Calculated properties

Calculations on Co₃Si (P6₃/mmc, No. 194) ((10-10) in-plane biaxial strain of +1%) with rSCAN yield a density of states within about 0.2 eV of the Fermi energy of 0.945 states/eV per atom. With DFT-PBEsol, we obtain for AgMg₂GaS₄ (I-42m, No. 121) a mean clamped-ion dielectric constant of 5.448, a directionally averaged long-wavelength refractive index of 2.334 and a n_e − n_o of -0.078. With SCAN, we obtain for Sc2PC (R-3m) a density of states within about 0.2 eV of the Fermi energy of 0.290 states/eV per atom and a mean magnitude of the group velocity on the Fermi surface of 6.581 10⁵ m/s. Calculations on CdZn₃SeTeS₂ (Pmm2, No. 25) with DFT-r2SCAN yield a computed energy band gap of 1.28 eV. With DFT-r2SCAN, we obtain for Ga₂BP₃ (Imm2, No. 44) a hole effective mass m_h* harmonically averaged over directions of 0.245 m_0. Calculations on Cd₃STe₂ (Cmc2₁, No. 36) with DFT-PBEsol yield a volume per atom of 30.7 Å³/atom. With DFT-PBEsol, we obtain for TiPt₂Ni (I-4m2, No. 119) a ΔE_f of -0.74 eV per atom. Calculations on Ta₂Pd (Fmmm, No. 69) with MS-PBEl yield a volume per atom of 16.6 Å³/atom. With DFT-r2SCAN, we obtain for silver gallium selenide (P4₂/m, No. 84) a volume per atom of 31.2 Å³/atom. Experiment gives AgGaSe2 (I-42d) a volume of 24.26 Å³/atom (diffraction). With MACE-MPA-0 (machine-learned potential), we obtain for KNaLiSb (R3m, No. 160) a ΔE_f of -0.45 eV per atom. Calculations on KLiBe₂As₂ (P-3m1, No. 164) with DFT-HSE06 yield a computed energy band gap of 1.98 eV. With DFT-r2SCAN, we obtain for Cs₂OsO₂F₄ (C2/m, No. 12) ([001] axis strained by +2.4%, remaining dimensions unchanged) (remark: without LO-TO splitting) a highest phonon wavenumber at q = 0 (without LO–TO splitting) of 947 cm⁻¹.